Calculated properties

mBJ gives magnesium lanthanum scandium oxide (MgLaScO4) in I4mm, #107 a computed bandgap energy of 3.83 eV.
PBE gives PbZnSe2 in P63mc a conduction-band effective mass of 0.26 m_e.
SevenNet-0 (machine-learned potential) predicts that TiHI in P63/mmc has an E_form of -0.23 eV/atom.
PBE gives magnesium cadmium tungsten telluride (Mg2CdWTe6) in Pmmn, #59 a D(E) averaged from about 0.4 eV below to about 0.4 eV above EF of 0.507 states/eV per atom.
PBEsol gives ordered CuMnAs0.5Sb0.5 in P4mm, #99 (remark: not the ground state) a unit cell dimension a of 3.797 Å, a c-axis lattice parameter of 6.320 Å, a theoretical density of 7.904 g/cc and an avg. NN distance rNN of 2.543 Å.
PBE gives ordered Ge0.75Sn0.25 in P-6m2, #187 a volume of 27.1 Å^3/atom.
PBE0@PBE predicts that ordered Mg0.5Zn0.5O in Cm, #8 (Cm-type order, 56% pairs of dissimilar atoms) has a computed bandgap energy of 4.39 eV. Experimentally, Mg0.5Zn0.5O (alloy) has a band gap of 4.5 eV (film, metastable solid solution).
LAK gives ordered Mo0.5W0.5N in Imm2, #44 a D(E) averaged from about 0.2 eV below to about 0.2 eV above EF of 0.514 states/eV per atom and a mean carrier speed at the Fermi energy of 5.880 10⁵ m/s.
PET-OMat-S (machine-learned potential) gives B1 NaI (+2.4% equibiaxial strain in (110)) a strain energy per atom of 3.568 meV atom⁻¹ and an average in-plane normal stress (+ tensile, − compressive) of 0.647 GPa.
GFN1-xTB (tight binding) gives ordered W0.5Mo0.5SSe in P3m1, #156 a computed bandgap energy of 0.99 eV. As measured, W0.5Mo0.5SSe (alloy, P63/mmc) has an optical gap of 1.74 eV (nanostructure, UV-Vis absorbance).
optB88-vdW predicts that gallium titanium oxide (Ga2TiO5) in C2/c, #15 (+0.8% strain applied along the [010] axis) (remark: doubtful) has a directionally averaged hole effective mass (harmonic mean) of 1.088 m_e.
PBE gives niobium platinum selenide (NbPtSe4) in P2/m, #10 (remark: doubtful: it includes the strain energy of another functional's geometry) an E_form of -0.46 eV/atom.